Q: What does SCAN give for the (100) Sr2TiSnO6 surface [I4/m] (film 11.2 angstroms in thickness)?
A: The ionisation energy is 6.55 eV.

Q: What does PET-OMat-S+D3(BJ) (machine-learned potential) give for the (10-10) NaLaTe2 surface [R-3m] (film 7.9 angstroms in thickness)?
A: The surface energy per unit area is 0.83 J/m^2.

Q: What does WC give for TiBiFe2O6 [R3] (remark: not the ground state)?
A: The net magnetic moment μ is 0.90 Bohr magnetons per atom.

Task: estimate the MACE-MPA-0 (machine-learned potential) result for Cu incorporated on the Zn sublattice in Cd3ZnS2Te2 [Cmm2] (1 out of 4).
Answer: substitution energy 0.97 eV

Q: What does LDA give for a 2D sheet of MoSeTe [P-3m1] (thickness of 3 layers) (remark: doubtful)?
A: The conduction band minimum below the vacuum level is 3.97 eV.

Q: What does PBEsol give for the (010) Ni2GeSi surface [P21/m] (film 5.1 angstroms in thickness)?
A: The density of states N(E) averaged over approximately EF ± 0.2 eV is 0.461 states/eV per atom.

Task: estimate the LDA result for Co3Al8 [C2/m].
Answer: density of states N(E) averaged over approximately EF ± 0.4 eV 0.421 states/eV per atom

Q: What does WC give for D03-ordered triiron aluminide?
A: The maximum site-projected spin moment is 2.289 μB.
Measurements on it find an ordered moment of 2.14 μB (D03, for Fe, the other Fe site, not Fe1).

Q: What does PBE give for the (110) surface of Li2PtSb [F-43m] (9.0 Å film)?
A: The surface energy per unit area is 0.59 J/m^2.

Q: What does PBEsol give for cubic scandium nitride?
A: The density of states N(E) averaged over approximately EF ± 0.2 eV is 0.026 states/eV per atom.

Task: estimate the SevenNet-l3i5 (machine-learned potential) result for a (010)-oriented surface of titanium monoselenide (TiSe) [Pnma] (film 3.4 angstroms in thickness).
Answer: surface energy per unit area 0.57 J/m^2

Q: What does PBE give for Mg3ZnO4 [Cmmm]?
A: The cell parameter a is 6.039 Å, the unit-cell parameter b is 8.545 Å and the c lattice constant is 3.025 Å.

Q: What does PBE+rVV10L give for a 2D sheet of 1T-titanium diselenide [P-3m1] (1-layer)?
A: The density of states N(E) averaged over approximately EF ± 0.2 eV is 0.287 states/eV per atom.

Q: What does rev-vdW-DF2 give for Ta incorporated on the Ti sublattice in tausonite (strontium titanate) (1 out of 7) (remark: doubtful: it includes the strain energy of another functional's geometry)?
A: The substitution energy is 0.58 eV.

Q: What does PBE+D3(BJ) give for a 2D sheet of CdHgCl4 [C2/m] (1-layer)?
A: The ionisation energy is 7.67 eV.

Task: estimate the PBEsol result for Ge4SnSiN8 [Pm].
Answer: average bond length from Si to its 4 closest atoms 1.778 Å and average bond length from Sn to its 4 closest atoms 1.989 Å

Q: What does PET-OMat-S (machine-learned potential) give for a neutral Li interstitial in WTaS2Se2 [P-6m2] (24-atom simulation cell, with respect to the elemental phases) (remark: doubtful: it includes the strain energy of another functional's geometry)?
A: The defect formation enthalpy ΔHf is -1.10 eV.

Q: What does PBE0@PBE give for MgZnO2 [R-3m]?
A: The calculated energy band gap is 5.17 eV.
In the lab, MgZnO2 (alloy, P63mc) shows a band gap of 4.5 eV (film).

Task: estimate the r²SCAN+SOC result for a sheet of SnCuO2 [P4mm] (4 layers).
Answer: WF 5.24 eV

Task: estimate the PBEsol result for the (100) surface of Si5C [I-4m2] (7.1 Å film, hydrogen-capped).
Answer: conduction band minimum below the vacuum level 3.99 eV

Task: estimate the r²SCAN+SOC result for the (11-20) surface of CoNiGeSi3 [R3m] (3.9 Å film) (remark: doubtful: it includes the strain energy of another functional's geometry).
Answer: surface energy per unit area 1.47 J/m^2

Task: estimate the HSE06 result for the (11-20) PbSnSTe surface [R3m] (film 8.6 angstroms in thickness).
Answer: conduction band minimum below the vacuum level 3.44 eV

Task: estimate the PBE result for Se incorporated on the As sublattice in a sheet of Zn2AsBr (1 out of 9) (remark: doubtful: the moment doesn't fit the electron count, so bands are partly filled on this k-mesh).
Answer: net spin magnetisation per cell 0.500 μB and maximum site-projected spin moment 0.087 μB

Task: estimate the PBEsol result for the (10-10) surface of TiNb3Ru6Al2 [P-3m1] (3.8 Å film).
Answer: ⟨dNN⟩ 2.462 Å, height difference between the highest and lowest nuclei in the film 2.450 Å and shortest interatomic distance d_min 2.327 Å